wurtzite GaP [P63mc] by PW91 -> atomic volume 21.2 Å^3/atom; vs measured: GaP (F-43m): volume 20.24 Å³/atom (diffraction)
orthorhombic SnSi3O8 [Pmm2], uniaxial strain ε = +2% along [001] by r2SCAN meta-GGA -> electron effective mass m* 0.33 m0
trigonal CaCd2As2 [P-3m1] by WC -> atomic volume 23.6 Å^3/atom; vs measured: volume 23.99 Å³/atom (diffraction)
GST124, 2D form by HSE06@PBE (remark: doubtful) -> CBM depth below vacuum 4.47 eV